Simulation summary

At the r2SCAN+rVV10 level, Ge6SSeTe4 in P3m1 (-2% biaxial strain in the (0001) plane) shows an energy relative to the unstrained cell of 6.448 meV/atom and a mean in-plane stress, positive in tension of -2.047 GPa.
At the r2SCAN level, Nb in Fddd, no. 70 ((010) plane strained biaxially by -0.75%) shows a volume of 18 Å³ per atom. Experiment gives unstrained Nb (Im-3m) a volume of 18.07 Å³/atom (diffraction).
At the PBEsol level, ordered CuGaSe₀.₅S₁.₅ in C2, no. 5 shows an energy of formation of -0.6 eV per atom.
According to HSE06, ordered Mg₀.₂Hg₀.₄Cd₀.₄S in Imm2, no. 44 has an energy of formation of -0.7 eV per atom.
According to MACE-MPA-0 (machine-learned potential), As2 In4 N1 P1 in Cm, no. 8 (uniaxially strained by +1% along [001]) (remark: without LO-TO splitting) has a top optical phonon of 430 cm⁻¹.
According to MACE-MPA-0 (machine-learned potential), Ni1 Si1 Zr1 in P-62m, no. 189 has a bulk modulus of 168 GPa.
At the PET-MAD-S 1.6 (machine-learned potential) level, Bi1 K2 Sc1 Te4 in P2/m, no. 10 shows a volume of 35 Å³ per atom.
At the PBEsol level, ScPdSi in P63/mmc (remark: without LO-TO splitting) shows a top optical phonon of 348 cm⁻¹.
According to r2SCAN+SOC, BaSrLa2Zn4Si4 in C2/m has a density of states within about 0.4 eV of the Fermi level of 0.398 states/eV per atom.
At the r2SCAN level, ordered Ga₀.₈Al₀.₂P₀.₄Sb₀.₆ in R3m, no. 160 shows a density of states within about 0.2 eV of the Fermi level of 0.023 states/eV per atom.
According to MACE-MPA-0 (machine-learned potential), MgLu3O in Pm-3m has a volume of 21 Å³ per atom.
According to PBEsol+DMFT, Be1 Cu1 F4 in P2₁/c, no. 14 has a largest lasting moment of a d shell in the paramagnet of 0.972 μB and a largest instantaneous moment of a d shell of 0.987 μB.
According to PET-OMat-S (machine-learned potential), BeZn3S4 in P-43m (remark: without LO-TO splitting) has a top optical phonon of 482 cm⁻¹.
According to HSE06, Ba1 O9 Sr2 Ti3 in P4/mmm, no. 123 has a computed smallest direct gap of 3.585 eV.
At the PBEsol level, C1 Ca2 Ge2 Os2 in C2/m, no. 12 shows an elastic Debye temperature of 326.0 K.
At the r2SCAN+D3(BJ) level, As1 Cd2 I1 in I-42d, no. 122 shows a hole mass (harmonic mean over directions) of 0.643 m_e.
According to PET-MAD-S 1.6+D3(BJ) (machine-learned potential), ordered HfS₁.₅Se₀.₅ in Pm, no. 6 ((100) plane strained biaxially by -1.5%) has a lowest optical phonon at the zone centre (negative if imaginary) of 62.38 cm⁻¹.
According to r2SCAN, Ca1 Se5 Ti2 in C2, no. 5 has an energy of formation of -1.3 eV per atom.
According to MACE-MPA-0 (machine-learned potential), ordered In₀.₇₅Ga₀.₂₅P₀.₇₅Sb₀.₂₅ in Cm, no. 8 has a bulk modulus of 57 GPa.
According to HSE06, Ca3 Ge1 N3 in R-3, no. 148 has a computed smallest direct gap of 1.667 eV and a hole mass (harmonic mean over directions) of 1.131 m_e.
According to PBEsol+D3, Ag2ZnSiS4 in Pmn21 (-2% biaxial strain in the (001) plane) has an energy relative to the unstrained cell of 5.440 meV/atom and a mean in-plane stress, positive in tension of -2.269 GPa.
According to HSE06, Ca2 Nb1 O6 Sc1 in R-3, no. 148 (remark: without LO-TO splitting) has a top optical phonon of 830 cm⁻¹.
At the r2SCAN level, Pb1 Sn3 Te4 in Cmmm, no. 65 shows a volume of 33 Å³ per atom.
At the GW (G0W0@r2SCAN) level, I1 Na1 O3 in Pmn2₁, no. 31 (remark: doubtful: the step to a band edge, which was taken from another method's bands, may not hold here) shows a computed band gap of 3.9 eV.